Task: estimate the DFT-r2SCAN result for Rb2MnCl5Br in I4mm.
Answer: lowest optical phonon at the zone centre (negative if imaginary) 43.74 cm⁻¹

Task: estimate the DFT-r2SCAN result for α-quartz GeO$_{2}$ (+1.6% uniaxial deformation along [1$\bar{1}$00], cell otherwise fixed).
Answer: lowest optical phonon at the zone centre (negative if imaginary) 117.1 cm⁻¹, mean electronic relative permittivity 2.924 and long-wavelength refractive index (mean over directions) 1.710
Experimentally, unstrained GeO2 (P42/mnm) has an electronic permittivity of 4.4 (along c). Experimentally, unstrained GeO2 (quartz, P3121) has a refractive index of 1.735.

Task: estimate the SevenNet-l3i5 (machine-learned potential) result for Ti$_{3}$NbMoSi$_{3}$ (titanium niobium molybdenum silicide) in P4mm.
Answer: lowest optical phonon at the zone centre (negative if imaginary) 104.1 cm⁻¹

Task: estimate the DFT-PBEsol result for the Zr-Ru-Rh-Zn compound ZrRuRhZn in Pmmm.
Answer: lowest optical phonon at the zone centre (negative if imaginary) 124.6 cm⁻¹, electron-phonon coupling constant λ 0.405 and electrons' mean free path at 300 K 8.083 nm

Q: What does DFT-PBEsol give for the Ta-Ag-Zn compound TaAg$_{3}$Zn$_{2}$ in P4/mmm?
A: The lowest optical phonon at the zone centre (negative if imaginary) is 61.18 cm⁻¹, the resistivity from phonons at 300 K (in the basal plane) is 8.873 μΩ cm, the resistivity from phonons at 300 K (along c) is 18.76 μΩ cm, the electron-phonon coupling constant λ is 0.398 and the electrons' mean free path at 300 K is 10.48 nm.

Task: estimate the DFT-r2SCAN result for AuB$_{4}$Ba$_{2}$Pt$_{2}$Rh in C222.
Answer: lowest optical phonon at the zone centre (negative if imaginary) 47.36 cm⁻¹

Task: estimate the DFT-r2SCAN result for the Sr-Mg-Zn-Ga compound SrMgZnGa$_{2}$ in I$\bar{4}$m2 (P = 4 GPa).
Answer: lowest optical phonon at the zone centre (negative if imaginary) 103.0 cm⁻¹

Task: estimate the DFT-PBEsol result for K$_{2}$TlVSe$_{4}$ (potassium thallium vanadium selenide) in I$\bar{4}$2m.
Answer: lowest optical phonon at the zone centre (negative if imaginary) 42.67 cm⁻¹

Task: estimate the DFT-PBEsol result for α′-Ga$_{2}$S$_{3}$ in Cc (biaxial ε$_{∥}$ = -1.2%, (001) plane).
Answer: lowest optical phonon at the zone centre (negative if imaginary) 67.60 cm⁻¹, mean electronic relative permittivity 6.422 and long-wavelength refractive index (mean over directions) 2.534
Measurements on unstrained Ga2S3 (γ, F-43m) find an electronic permittivity of 5.8 (298 K, infrared reflectivity).

Q: What does DFT-PBEsol give for the Mn-Co-Al compound Mn$_{2}$CoAl in F$\bar{4}$3m (biaxial ε$_{∥}$ = +3%, (110) plane) (remark: doubtful)?
A: The lowest optical phonon at the zone centre (negative if imaginary) is 227.8 cm⁻¹.

Task: estimate the DFT-PBEsol result for LaNbO4 in Cmc21.
Answer: lowest optical phonon at the zone centre (negative if imaginary) 36.93 cm⁻¹, mean electronic relative permittivity 5.542 and long-wavelength refractive index (mean over directions) 2.354
In the lab, LaNbO4 (C2/c) shows a refractive index of 2.087 (at 589 nm, least principal value).

Q: What does DFT-PBEsol give for AgGeP in R3m (on the lattice of AgSiP)?
A: The lowest optical phonon at the zone centre (negative if imaginary) is 53.92 cm⁻¹.

Task: estimate the DFT-HSE06 result for Sc$_{2}$YAl$_{2}$N$_{5}$ (scandium yttrium aluminum nitride) in R3m (biaxial ε$_{∥}$ = +3%, (0001) plane).
Answer: lowest optical phonon at the zone centre (negative if imaginary) 105.0 cm⁻¹

Q: What does PET-OMAD-S (machine-learned potential) give for ordered Sn$_{0.25}$Ge$_{0.75}$Se$_{0.25}$Te$_{0.75}$ in R3m?
A: The lowest optical phonon at the zone centre (negative if imaginary) is 36.86 cm⁻¹.

Task: estimate the rVV10 result for AlClS in P3m1 (+1.5% uniaxial deformation along [1$\bar{1}$00], cell otherwise fixed).
Answer: lowest optical phonon at the zone centre (negative if imaginary) 75.74 cm⁻¹

Q: What does DFT-r2SCAN give for the Ti-Ta-Nb compound TiTa$_{2}$Nb$_{2}$ in C2/m?
A: The lowest optical phonon at the zone centre (negative if imaginary) is 78.45 cm⁻¹.